Task: estimate the DFT (PBEsol) result for Ta2Co5NiAl4 (I4/mmm, no. 139).
Answer: bulk modulus B_0 207 GPa

Q: What does DFT (r2SCAN) give for U2PtC2 (I4/mmm, no. 139) (remark: doubtful)?
A: The elastic stiffness coefficient c44 is 55.23 GPa, the polycrystalline Poisson's ratio ν (Hill average) is 0.307, the v_L (polycrystal) is 4.133 km/s, the v_t (polycrystal) is 2.181 km/s and the elastic Debye temperature θ_D is 288.7 K.

Q: What does B3LYP give for Cs2PtTeO6 (P-3m1)?
A: The calculated direct gap E_g,dir is 4.901 eV.

Task: estimate the DFT (r2SCAN) result for HfTi2C (Cmmm, no. 65).
Answer: DOS within ~0.2 eV of E_F 0.714 states/eV per atom and average band velocity magnitude at E_F 3.095 10⁵ m/s

Task: estimate the DFT (r2SCAN) result for Mg2Hg3ZnS6 (P3m1, no. 156).
Answer: volume per atom 24 A^3/atom

In experiments on LuCoC2 (orthorhombic CeNiC2-type, Amm2), the Debye temperature is 444 K (calorimetric, low temperature specific heat).
Task: estimate the PET-OMat-S (machine-learned potential) result for LuCoC2 (P4/nmm).
Answer: elastic stiffness coefficient c44 72.79 GPa, polycrystalline Poisson's ratio ν (Hill average) 0.273, v_L (polycrystal) 5.681 km/s, v_t (polycrystal) 3.175 km/s and elastic Debye temperature θ_D 474.9 K

Task: estimate the MACE-MPA-0 (machine-learned potential) result for LaCrN2 (P3121).
Answer: elastic stiffness coefficient c44 64.65 GPa, polycrystalline Poisson's ratio ν (Hill average) 0.333, v_L (polycrystal) 5.784 km/s, v_t (polycrystal) 2.891 km/s and elastic Debye temperature θ_D 397.0 K

Q: What does DFT (r2SCAN) give for Ni4Rh5Cu (P4/mmm, no. 123) (on the lattice of Ni4Pt5Cu) (remark: doubtful: a missing or small moment may come from starting with too little spin, or none)?
A: The DOS within ~0.2 eV of E_F is 1.552 states/eV per atom.